Computed values

Formula & Space group & System & Method & Remark & Result & measured \\
\hline
trigonal Cd₃HgSeSTe₂ & P3m1 & (1,1) superlattice & Stillinger-Weber (force field) & - & single-crystal elastic constant C44 21.56 GPa; highest phonon frequency at q = 0 for the cell used in the calculation 343.6 cm⁻¹; Poisson's ratio ν_H in the Hill approximation 0.293; polycrystalline longitudinal sound velocity 3.532 km s⁻¹; speed of sound (shear waves, polycrystal) 1.911 km s⁻¹; Debye temperature (elastic) 204.6 K & - \\
HfSTe & - & freestanding sheet, parallel-stacked bilayer, Te on top of Hf & DFT (LDA) & doubtful & electron work function 5.21 eV & - \\
WSe₂ & - & freestanding sheet, bilayer, 180° twist, Se above a hollow site & rev-vdW-DF2 & - & IP 5.28 eV & - \\
monoclinic AlGaB₄N₆ & Pm & (2,2) superlattice & DFT (r2SCAN) & - & cell volume per atom 7.5 A^3/atom & - \\
SrCaH4 & P4/nmm & 2 + 2 superlattice & PET-OMat-S+D3(BJ) (machine-learned potential) & - & G_VRH 30.79 GPa; E_Hill 73.66 GPa; Poisson's ratio ν_H in the Hill approximation 0.196; polycrystalline longitudinal sound velocity 5.703 km s⁻¹; speed of sound (shear waves, polycrystal) 3.506 km s⁻¹; Debye temperature (elastic) 471.8 K & - \\
Ag4CoCuSn2 & Pm & 1 + 1 superlattice & PET-OMat-S (machine-learned potential) & - & bulk modulus B_0 82 GPa & - \\
hexagonal KSnSb & P6₃mc & - & DFT (LDA) & - & single-crystal elastic constant C44 16.10 GPa; Poisson's ratio ν_H in the Hill approximation 0.259; polycrystalline longitudinal sound velocity 3.179 km s⁻¹; speed of sound (shear waves, polycrystal) 1.813 km s⁻¹; Debye temperature (elastic) 184.4 K & - \\
tetragonal Hf₂N & P4₂/mnm & - & DFT (PBEsol) & - & density of states N(E) averaged over approximately E_F ± 0.4 eV 0.415 states/eV per atom & - \\
HgGeSe2 & - & sheet, two layers, turned 180°, Se over Se & DFT (PBEsol) & doubtful & IP 5.52 eV & - \\
monoclinic VNbCN & Pm & - & LAK & - & calculated band gap 0.00 eV & - \\
Ta4CN2 & I-4m2 & - & PET-OMat-S (machine-learned potential) & - & G_VRH 185.8 GPa; E_Hill 463.5 GPa; single-crystal elastic constant C11 666.1 GPa; single-crystal elastic constant C12 112.4 GPa; single-crystal elastic constant C13 149.0 GPa; single-crystal elastic constant C33 596.8 GPa & - \\
PtSSe & - & freestanding sheet, 2L, parallel orientation, Se eclipsing Se & DFT (LDA) & doubtful & electron affinity χ 5.58 eV & - \\
rhombohedral PbSiSn₂ & R3m & - & PBE+D3(BJ) & doubtful: it includes the strain energy of another functional's geometry & formation energy per atom 0.24 eV per atom & - \\
ZrTiTa2W2 & Pmna & 2 + 2 superlattice & DFT (PBEsol) & - & calculated density 13.66 g/cm3; average nearest-neighbour interatomic distance 2.732 Å; a-axis lattice constant 5.404 Å; cell length b 10.42 Å; c-axis length 7.507 Å; average distance between Ti and its 6 nearest neighbours 2.646 Å & - \\
zincblende GaSb & - & - & DFT (PBE) & - & H_V (empirical estimate) 4.327 GPa; polycrystalline longitudinal sound velocity 3.956 km s⁻¹; speed of sound (shear waves, polycrystal) 2.325 km s⁻¹; Debye temperature (elastic) 246.9 K & hardness = 450 kgf/mm² (zincblende), longitudinal speed of sound = 4.3 km/s, transverse speed of sound = 2.52 km/s, Debye temperature = 269 K (from the low-temperature elastic constants, on a single crystal) \\
CuAu-ordered Ga₂SbAs & P4̄m2 & (1,1) superlattice & DFT (r2SCAN) & - & G_VRH 39.68 GPa; E_Hill 97.99 GPa; Poisson's ratio ν_H in the Hill approximation 0.235; H_V (empirical estimate) 5.992 GPa; polycrystalline longitudinal sound velocity 4.597 km s⁻¹; speed of sound (shear waves, polycrystal) 2.707 km s⁻¹ & - \\